According to r2SCAN meta-GGA, alpha-sodium hydroxide in Cmcm, orthorhombic (+1.5% biaxial strain in the (001) plane) has an average volume per atom of 10.6 A^3/atom. In the lab, unstrained NaOH (P21/m) shows a volume of 10.98 Å³/atom (diffraction).
According to DFT (PBE), VSnS4 in Cmmm has an average volume per atom of 21.5 A^3/atom.
According to DFT (PBE), BaLu$_{2}$Hf in P-6m2, hexagonal has a DOS within ~0.2 eV of E$_{F}$ of 1.025 states/eV per atom and a mean Fermi speed of 2.982 10⁵ m/s.
At the HSE06 hybrid DFT level, Sc$_{2}$InGaO$_{6}$ in Cm, monoclinic (+1.5% uniaxial strain along [010]) shows a calculated E$_{g}$ of 4.47 eV.